Calculations on PbCu2O3 (Pmmn) with r²SCAN+U+rVV10 yield a lowest optical phonon frequency of 31 cm^-1.
With HSE06, we obtain for RbGe3As3 (Pnma) a theoretical Eg of 1.78 eV.
With r²SCAN+rVV10, we obtain for YBe2(BO3)2(OH)·H2O (P1) a theoretical Eg^dir of 6.29 eV.
Calculations on KCl (P63/mmc) with r2SCAN yield a theoretical density of 1.98 g/cc, an energy relative to competing phases of 33 meV atom⁻¹ and a cohesive energy Ec of 3.28 eV atom⁻¹. Experimentally, KCl (Fm-3m) has a cohesive energy of 647.67 kJ/mol (enthalpy of atomisation at 298 K). Experimentally, KCl (cubic, Fm-3m) has a density of 1.984 g/cm³ (specific gravity).
Calculations on CsGaTe2 (C2/c) with HSEsol yield a magnetic moment of 0.00 μB/atom.
With r2SCAN, we obtain for Ta3Ni2Ge (Fd-3m) a theoretical Eg of 0.00 eV.
With r²SCAN+rVV10, we obtain for a (001) slab of Cu2HgGeTeS3 (Cm) a surface energy γ of 0.47 J m-2.
With r2SCAN, we obtain for CuTa3O8 (P-62m) an atomic volume of 11.2 Å³/atom.
Calculations on Be2Ge3O8 (P21/c) with r2SCAN yield a magnetic moment of 0.00 μB/atom.
With r²SCAN+rVV10, we obtain for W4Al3B4 (P42/nmc) a modulus of rigidity of 161 GPa and a Young modulus of 401 GPa.
Calculations on SrThOs4Si4 (P4/mmm) with r2SCAN yield an E_form of -0.68 eV atom⁻¹.
With HSE06, we obtain for CaAlSiH (P3m1) a theoretical Eg^dir of 1.69 eV.
With r²SCAN+U, we obtain for CuTaO3 (R-3c) (temperature: 300) a phonon thermal conductivity κph in the direction where it is highest, from the Boltzmann equation with r2SCAN+U at 300 K of 6.07 W/mK, an average lattice thermal conductivity of the isotopically pure crystal at 300 K (BTE, r2SCAN+U) of 5.44 W/mK, a four-phonon scattering fraction for heat-carrying modes at 300 K from the Boltzmann transport equation with r2SCAN+U of 18.2 %, a MFP above which phonons contribute half of κL at 300 K from the Boltzmann transport equation with r²SCAN+U of 8.7 nm, a lattice thermal conductivity along the a axis at 300 K from the Boltzmann transport equation with r2SCAN+U of 5.10 W/mK and a lattice thermal conductivity along the b axis at 300 K (BTE, r2SCAN+U) of 5.10 W/mK.
Calculations on NiMn5N5 (P4/nmm) with r²SCAN, harmonic yield a maximum phonon wavenumber at the r2SCAN level of 636 cm^-1, a lowest cell-doubling phonon frequency (r2SCAN, negative if imaginary) of 25 cm^-1, an ω_upper/ω_lower of the lowest phonon gap (r2SCAN, 1 if none) of 1.02 and a CV per unit volume at 298 K (r²SCAN, harmonic) of 3.54 MJ/(m³·K).
Calculations on a (310) slab of Cd2In6Sn2AsP9 (C2) with r²SCAN+rVV10 yield a surface energy γ of 0.87 J m-2.
Calculations on YVO4 (I41/amd) (temperature: 300) with Boltzmann equation in r²SCAN yield a κl,avg (300 K, phonon BTE, r2SCAN) of 8.95 W/mK, a r2SCAN BTE phonon thermal conductivity κph in the direction of poorest heat conduction at 300 K of 7.94 W/mK, a ratio of largest to smallest principal lattice thermal conductivity at 300 K from the phonon Boltzmann equation at the r²SCAN level of 1.38, an average relative linewidth ⟨Γ/ω⟩ at 300 K from the r2SCAN phonon Boltzmann equation of 1.91 % and a r2SCAN BTE coherent share of κ_lat at 300 K of 5.12 %. In the lab, it shows a thermal conductivity of 12.1 W/(m K) (along c, 295 K, quasi-one-dimensional flash method).
With r²SCAN+rVV10, we obtain for C35H4 (P-1) a magnetic moment of 0.00 μB/atom.
With r2SCAN, we obtain for HfNb3C3N (P4mm) an E_form of -0.88 eV atom⁻¹.
With r2SCAN, we obtain for a (011) slab of VNiPt2 (Pmmn) (nonmagnetic calculation) a surface energy γ of 2.35 J m-2.
With vdW-DF-cx, we obtain for ordered W1.5Mo1.5S10 (Pm) an atomic volume of 21.8 Å³/atom.
Calculations on BaRu2O8 (Fddd) with r2SCAN yield a modulus of rigidity of 12 GPa and a Young modulus of 33 GPa.
With r2SCAN, we obtain for PaCoPb (F-43m) an E_form of -0.17 eV atom⁻¹.
Calculations on NaCaSnCl5 (Cm) with r²SCAN+rVV10 yield a magnetic moment of 0.00 μB/atom.
With r2SCAN, we obtain for PtSi2 (Pnnm) a theoretical Eg of 0.00 eV.
Calculations on Ba3NbO6 (P1) with r2SCAN yield a modulus of rigidity of 29 GPa and a Young modulus of 78 GPa.
With r²SCAN, for the best-conducting or the mean polarisation, we obtain for Mg2AlTi9N12 (P-3m1) an energy of the first plasmon for the polarisation of highest conductivity or averaged over polarisations of 2.05 eV.
Calculations on Pt4Ge3Sb2Te3 (R3) with r²SCAN+rVV10 yield a bulk modulus B of 125 GPa.
Calculations on BiInS2 (P63/mmc) with optB86b-vdW yield an E_form of -0.41 eV atom⁻¹.
Calculations on Tl3PO4 (P63) with r2SCAN yield a modulus of rigidity of 11 GPa and a Young modulus of 26 GPa.
With r2SCAN, we obtain for BeSiN2 (P-4m2) (temperature: 300, grain: 20) a c-axis phonon thermal conductivity κph at T = 300 K (Boltzmann transport equation, r²SCAN meta-GGA) of 173.15 W/mK.
With r²SCAN, for the best-conducting or the mean polarisation, we obtain for KSr2Ta3O9 (P4/mmm) an energy of the first plasmon for the polarisation of highest conductivity or averaged over polarisations of 2.12 eV.
Calculations on Re3CoIr (Cmcm) with r2SCAN yield a modulus of rigidity of 193 GPa and a Young modulus of 490 GPa.